Simulation summary

[DD-RSH-CAM] HfSiO4 (I41/amd), Mo on Si's site: dNN(Mo–O) at q = -1 = 1.91 Å, displacement of Mo from the lattice site in charge state -1 = 0.00 Å, dNN(Mo–O) at q = -3 = 1.91 Å, displacement of Mo from the lattice site in charge state -3 = 0.65 Å, dNN(Mo–O) at q = -4 = 1.91 Å, displacement of Mo from the lattice site in charge state -4 = 0.51 Å
[RPBE//rev-vdW-DF2] Rh(CH2CHCH2)3 adsorbed on Rh(111) with a precoverage of 5.7 NH nm⁻², periodic surface cell of 1.57 square nanometres (remark: the same calculation in rev-vdW-DF2 missed its lab check on clean surfaces; it may split as it lands; it binds differently on the clean surface): coverage-induced change in adsorption energy from the clean surface (positive if weaker) = 0.05 eV
[DFT (r2SCAN)] hexagonal GaN (P63mc), wurtzite, uniaxial tension along [0001], all other stress components relaxed: lowest phonon frequency at 12.5% tensile strain (small-supercell wavevectors, translational modes excluded, negative if imaginary) = 2.98 THz
[ωB97M-V/SMD//B3LYP-D4 with no outer waters] aqueous conversion of [Ag(C6H5N3)(H2O)3]⁺ (roughly tetrahedral, singlet, ligand bound by 1 ring N, protonated at ring N) to [Ag(C6H5N3)(H2O)]⁺ (linear, singlet, ligand bound by 1 ring N, protonated at ring N), balanced by liquid water; ligand, in any protonation state: benzotriazole (remark: not checked against measurements; a structure keeps a stray imaginary mode): standard-state Gibbs free energy change (25 °C) = -27.5 kJ mol⁻¹
[ωB97M-V/SMD//B3LYP-D4] first transition state in the aqueous cleavage of the Si-C bond of Si(OH)3-CH2SiH3 (a cluster model of SiC or SiCO) by F⁻ with NH4⁺, 3 further explicit waters, etchant at 1 mol/L, its parts already together, associative path; at this point: Si-F forms: Wiberg bond index of the Si–C bond to the leaving group = 0.76, intrinsic atomic orbital partial charge on the central silicon atom = 1.81 e, IAO partial charge of the leaving carbon atom = -1.12 e, Wiberg bond index of the forming Si–F bond = 0.18
[DFT (r2SCAN)] amorphous oxide of In and Zn in the atomic ratio 1:3, In atom (bonded to 6 O; 2.72 Å from the defect) at interstitial H (charge -1; as a hydroxyl; nearest metals Zn at 2.3 Å, Zn at 2.5 Å, Zn at 2.6 Å, In at 2.7 Å and Zn at 3.0 Å) (remark: not checked against measurements; a learned potential made the glass; it may ionize in a larger cell; metals trap two of the electrons, and in HSE06 such forms are almost never as stable as charge +1; without the cell's charged background, about 0.2 eV higher per unit of positive charge; with the core hole its sign may differ): initial-state contribution to the In 1s binding energy shift from the average over In atoms in the defect-free film = -0.10 eV, initial-state indium 1s core-electron binding energy minus that of the same atom without the defect = 0.03 eV
[harmonic transition-state theory on r2SCAN+rVV10//rev-vdW-DF2] reaction Ru(cod)(CO)* → Ru(CO)* + cod* on Ru(0001), cod: 1,5-cyclooctadiene (remark: the same calculation in rev-vdW-DF2 missed its lab check on barriers; the barrier may be too low, as DFT didn't follow the whole path; DFT didn't follow the whole path): log10(kf/s⁻¹) at 200 °C = 2.7, log10(kf/s⁻¹) at 300 °C = 4.5, log10(kf/s⁻¹) at 400 °C = 5.7, log10 of the reverse rate constant in s⁻¹ at 300 °C, per site at unit coverages = 3.9
[DFT (r2SCAN)] amorphous InGaZnO4 quenched at 270 K/ps, O atom (bonded to 1 In, 1 Ga and 1 Zn; 3.12 Å from the defect) at interstitial H (charge +1; as a hydroxyl; nearest metals Ga at 2.4 Å, Zn at 2.4 Å, Zn at 2.6 Å, Zn at 2.9 Å and Zn at 3.2 Å) (remark: such values missed their lab check; a learned potential made the glass): ¹⁷O C_Q = -5.35 MHz, asymmetry parameter η of the electric field gradient tensor = 0.84
[DFT (r2SCAN)] wurtzite AlN co-doped with Zn on 8.33% of cation sites and O on 8.33% of anion sites, stress-free, single Al44Zn4N44O4 special quasirandom structure, collective polarization reversal through the hexagonal-BN-like intermediate (remark: not checked against measurements): barrier height for polarization switching = 235.1 meV per formula unit, relative energy of the reversed state (initial state = 0, dopants not redistributed) = 8.5 meV per formula unit
[B2GP-PLYP-D3(BJ)//ωB97X-D3(BJ)] gas-phase dissociative ionization e⁻ + Rh(MeCp)(CO)2 → Rh(CO)2 + MeCp⁺ + 2 e⁻ (remark: not checked against measurements; a ground state's spin is unsure): thermochemical threshold at 0 K = 11.97 eV
[HSE06 + Boltzmann transport with a constant relaxation time] anti-ThCr2Si2-type BiLa2O2, at the r2SCAN equilibrium geometry (remark: the same calculation in r2SCAN missed its lab check on Hall coefficients for a constant mean free path; so anisotropic that a polycrystal's value can lie far from the mean; numerically unsure, as it hardly conducts in one direction): ordinary Hall effect (OHE) coefficient in a weak a-axis magnetic field at 295 K (negative for electrons) = 11.0 ×10⁻¹⁰ m³/C, low-field ordinary Hall coeff. (295 K, B ∥ c, n-type negative) = 0.395 ×10⁻¹⁰ m³/C, ordinary Hall coefficient R0 in the weak-field limit at 295 K, averaged over directions (negative for electron-like carriers) = 7.46 ×10⁻¹⁰ m³/C
[ωB97M(2)//PBE0-D3(BJ)] the gas-phase reaction ScCl → Sc + Cl (remark: not checked against measurements; a ground state's spin is unsure): bond dissociation enthalpy (BDE) at 298 K = 427.7 kJ mol⁻¹
[DFT (r2SCAN)] wurtzite ZnO with Mg on 25% of the cation sites, with the dopants filling whole columns along c, stress-free, Zn36Mg12O48 cell (remark: not checked against measurements): electromechanical coupling coefficient k_t² = 10.3 %
[rev-vdW-DF2] reaction TiI* + H* → Ti* + HI* on Al-terminated γ-TiAl(110) (remark: this method missed its lab check; no saddle was found on the path; the top lies below the separated reactants or products): maximum energy along the proposed reaction path, relative to the separately adsorbed reactants = 2.53 eV
[harmonic transition-state theory on RPBE//rev-vdW-DF2] isomerization of cyclic CCHCHCHCHCH(ads) to CHCHCHCHCCH(ads) over N/Ti-terminated TiN (100): log10(kf/s⁻¹) at 200 °C = -23.0, log10(kf/s⁻¹) at 300 °C = -16.7, log10(kf/s⁻¹) at 400 °C = -12.3, log10 kb(300 °C) in s⁻¹, backward reaction = 6.1
[DFT (PBEsol)] the C49 ZrSi2(001) / 4 atomic planes of hcp Ru(0001) / C49 ZrSi2(001) junction, listed from the bottom up, matched at 4:17:4 surface cells, strained by up to 2.5%, each crystal's close-packed rows turned from the last one's by 10° then 10° (remark: the same calculation in r2SCAN missed its lab check; an idealized interface): work of adhesion per unit area between ruthenium and the upper ZrSi2 crystal = 3.86 J m-2
[HSE06-D3(BJ)//r2SCAN+rVV10] amorphous Si3N4 with 4.3 NH2 and 4.3 NH per nm², reaction [CHO2]* + HfCl4 → Cl* + [CHO2]HfCl3 at a full inhibitor layer of HCOOH (bound by HCOOH + NH2* → CHO2* + NH3; 4.3 per nm²), less one molecule per cell,, 1.16 nm² cell (remark: not checked against measurements; its edge-sharing tetrahedra may be unusually reactive; one patch of a glass that a learned potential made; the slab has a lower form): reaction energy from the separated reactants to the adsorbed products = -1.00 eV, energy of the separated products relative to the separated reactants = 0.28 eV
[ωB97M(2)//PBE0-D3(BJ)] gas-phase reaction ZrCl3(NEt2) → ZrCl3 + NEt2 (remark: not checked against measurements): bond dissociation enthalpy (BDE) at 298 K = 382.5 kJ mol⁻¹
[scalar-relativistic ωB97M-V] tin–platinum neutral-atom pair in isolation, lowest state found, referenced to the free atoms (remark: not checked against measurements; lacks spin-orbit coupling, which matters here): interatomic potential at 1.8 Å = 4.474 eV, interatomic potential at 2 Å = -1.415 eV, interatomic potential at 2.2 Å = -3.400 eV
[r2SCAN-D4//PBE0-D3(BJ)] gas-phase reaction ZrI2 → ZrI + I (remark: not checked against measurements; a ground state's spin is unsure; spin-orbit coupling is treated only roughly): bond dissociation enthalpy (BDE) at 298 K = 364.3 kJ mol⁻¹
[DFT (r2SCAN)] tetragonal Pd2CaP2 (I4/mmm): lattice parameter a = 4.1435 Å, c lattice constant = 9.704 Å [observed: a = 4.138 Å (powder X-ray diffraction)]
[CCSD(T)//ωB97X-D3(BJ)] dissociative electron attachment to gas-phase MoCl4 yielding Cl⁻ and MoCl3 (remark: not checked against measurements): thermochemical threshold at 0 K = -0.19 eV
[LAK] tetragonal Ta2Se8I (I422), at the r2SCAN equilibrium geometry (remark: without dispersion, so weakly bound layers or chains may lie too far apart): ρ₀λ product along a (constant mean free path approximation) = 3370 ×10⁻¹⁶ Ω m², resistivity–mean free path product for transport along c, constant-λ approximation = 40.3 ×10⁻¹⁶ Ω m², ρλ product (constant mean free path, from the direction-averaged conductivity) = 118 ×10⁻¹⁶ Ω m²
[DFT (r2SCAN)] Ti-doped m-HfO2 (P21/c), 12.5 cat% Ti, unstressed, disorder represented by a single Hf28Ti4O64 quasirandom cell (remark: not checked against measurements): one third of the trace of the optical dielectric tensor = 4.80
[scalar-relativistic r2SCAN] an isolated pair of neutral Mg and Pd atoms, lowest electronic state found, classical scattering by the repulsive part of the potential, Mg striking Pd at rest, by laboratory energy (remark: not checked against measurements): nuclear stopping power per unit atomic number density at 123 eV = 132 eV Å², nuclear stopping power per unit atomic number density at 369 eV = 237 eV Å², nuclear stopping power per unit atomic number density at 1228 eV = 392 eV Å², nuclear stopping power per unit atomic number density at 3685 eV = 560 eV Å²
[r2SCAN+rVV10//rev-vdW-DF2] adsorbed CH4 on Pt(111) (remark: the same calculation in rev-vdW-DF2 missed its lab check on binding energies): free energy of adsorption with harmonic vibrational contributions at 200 °C and 10 Pa = 0.61 eV, free energy of adsorption with harmonic vibrational contributions at 300 °C and 10 Pa = 0.76 eV, free energy of adsorption with harmonic vibrational contributions at 400 °C and 10 Pa = 0.92 eV
[hybrid DFT (HSE06)] orthorhombic GeSe, Sn_Ge: only stable charge state = 0.00 e
[ωB97X-D3(BJ)] gaseous CrCp2, name: bis(cyclopentadienyl)chromium: ZPVE = 4.603 eV
[rev-vdW-DF2] the reaction CHOH* → COH* + H* on Co/Si-terminated CoSi2(110) (remark: not checked against measurements): ΔE of reaction with adsorbates at infinite separation = 0.44 eV
[B3LYP-D4/C-PCM] the first transition state in the aqueous cleavage of the Si-Si bond of SiH(SiH3)(OH)-SiH3 (a cluster model of silicon) by OH⁻, 3 further explicit waters, etchant at 1 mol/L, associative path; at this point: Si-O forms: interatomic distance r(Si-Si) for the bond to the departing group = 2.344 Å, magnitude of the imaginary vibrational frequency = 127 cm⁻¹, bond-forming Si–O distance = 2.382 Å, entering group–reaction centre–leaving group angle = 78 °
[ωB97M-V//PBE0-D3(BJ)] the gas-phase reaction SnCl2(py) → SnCl2 + pyridine, py: pyridine (remark: not checked against measurements): bond dissociation enthalpy (BDE) at 298 K = 97.5 kJ mol⁻¹, ΔG (298 K, 1 bar) = 51 kJ mol⁻¹, ΔG (500 K, 1 bar) = 17 kJ mol⁻¹, ΔG (700 K, 1 bar) = -17 kJ mol⁻¹
[PBEsol ΔSCF on r2SCAN+rVV10 geometries] hydroxylated m-HfO2(-111) with terminal and bridging OH coverages of 2.3 and 2.3 nm⁻², surface Hf atom (bonded to 6 O, and to O of the adsorbate; 1.8 Å below the adsorbate-free surface's top heavy atom; one of 2 alike) beside reacted hexafluoroacetylacetone (enol) (split into C5HF6O2 (on Hf) and H (on O)), surface coverage 0.76 nm⁻² (remark: its lab check passed, but had no case like this; its calibration, in a metal, may not carry over; other products may be lower; less sure for a transition metal in a compound): Hf 4f7/2 XPS binding energy referred to the vacuum level of the surface before adsorption and calibrated to a single measured peak = 21.11 eV